Computed values

At the DFT-PBEsol level, GaAl3O6 in R3 (+1.5% biaxial strain in the (11-20) plane) shows a calculated band gap of 4.53 eV. In experiments on GaAl3O6 (alloy, R-3c), the band gap is 7.88 eV (film, XPS energy-loss onset). According to DFT-r2SCAN, Hf5Ge3 in P63/mcm (-1% biaxial strain in the (10-10) plane) has a calculated band gap of 0.00 eV. In experiments on unstrained Hf5Ge3 (P63/mcm), the band gap is 0 eV (metallic, no gap). According to PBE0, HgZnSe2 in P3m1 (on the lattice of HgZnS2) has a calculated band gap of 1.44 eV. According to PBE0@PBE, rhombohedral PbSnI6 (lead tin iodide) in R3 (-2.4% strain along the [11-20] axis, no transverse cell relaxation) has a calculated band gap of 1.95 eV. At the DFT-HSE06 level, tetragonal Hf3GeO8 in P-4m2 shows a calculated band gap of 2.63 eV. According to DFT-PBEsol, cubic vanadium(IV) oxide (VO2) in Fm-3m has a calculated band gap of 0.00 eV. Measurements on VO2 (phase not stated) find a band gap of 0.61 eV (semiconducting phase, from analysis of transport data, electrical measurements). According to GLLB-SC, BeBrCl in Ima2 (+2% uniaxial strain along [001]) has a calculated band gap of 9.40 eV. According to TPSS, rocksalt scandium mononitride (+1.5% strain applied along the [001] axis) has a calculated band gap of 0.00 eV. When unstrained ScN (Fm-3m) is measured, the band gap is 0.9 eV. At the DFT-PBEsol level, monoclinic CoAuNi2Si4 (cobalt gold nickel silicide) in Pm (ε_biax = -1% in the (001) plane) shows a calculated band gap of 0.00 eV. At the DFT-r2SCAN level, orthorhombic Gd3CeO4 (gadolinium cerium oxide) in Amm2 (under 10 GPa pressure) shows a calculated band gap of 0.00 eV. At the AM05 level, tetragonal SnSi2 (tin silicide) in I4/mmm ((110)-plane biaxial strain: -2.25%, cell clamped out of plane) shows a calculated band gap of 0.00 eV. According to PW91, trigonal ordered Cd0.5Zn0.5S0.5Se0.5 in P3m1 has a calculated band gap of 1.18 eV. In the lab, Cd0.5Zn0.5S0.5Se0.5 (wurtzite, P63mc) shows a band gap of 2.45 eV (film, 300 K, optical transmission). According to LAK, orthorhombic NbMo3Se8 (niobium molybdenum selenide) in Pmm2 ((001)-plane biaxial strain: -2.25%, cell clamped out of plane) has a calculated band gap of 0.00 eV. At the HSE06@PBE level, B1 strontia shows a calculated band gap of 5.04 eV. In experiments on it, the band gap is 5.7 eV. According to WC, cubic Mo-Fe-Al compound MoFe2Al in Fm-3m (remark: not the ground state) has a calculated band gap of 0.00 eV. At the DFT-PBEsol level, monoclinic Ga-Al compound GaAl2 in C2/c (under 8 GPa pressure) shows a calculated band gap of 0.00 eV. According to HSE06@PBE, monoclinic indium(II) selenide in C2/m has a calculated band gap of 1.05 eV. As measured, InSe (R3m) has a band gap of 1.35 eV (at an unstated temperature, from exciton peaks in transmission). At the PBE+D3(BJ) level, monoclinic SrZrC2I2 in Cm (ε_biax = +2.4% in the (001) plane) shows a calculated band gap of 0.00 eV. At the DFT (LDA) level, trigonal ZrSSe in P3m1 (cell parameters taken from SnSSe) shows a calculated band gap of 0.38 eV. When unstrained ZrSSe (alloy, P-3m1) is measured, the band gap is 1.32 eV (optical absorption). At the HSE06+D3(BJ) level, monoclinic copper(I) tetrathiophosphate (Cu3PS4) in Pm shows a calculated band gap of 0.00 eV. At the GW (G₀W₀@PBE) level, AlCl3 in C2/m (-1% uniaxial strain along [010]) shows a calculated band gap of 7.84 eV. According to HSE06@PBE, cubic perovskite lead zirconium oxide has a calculated band gap of 3.48 eV. At the HSE06@PBE level, hexagonal gallium(II) selenide (GaSe) in P-6m2 shows a calculated band gap of 1.52 eV. In the lab, it shows a band gap of 2.1 eV (layered bulk, photoluminescence). At the DFT-r2SCAN level, orthorhombic ordered Ba0.5Sr0.5ZrO3 in Pmm2 shows a calculated band gap of 3.83 eV.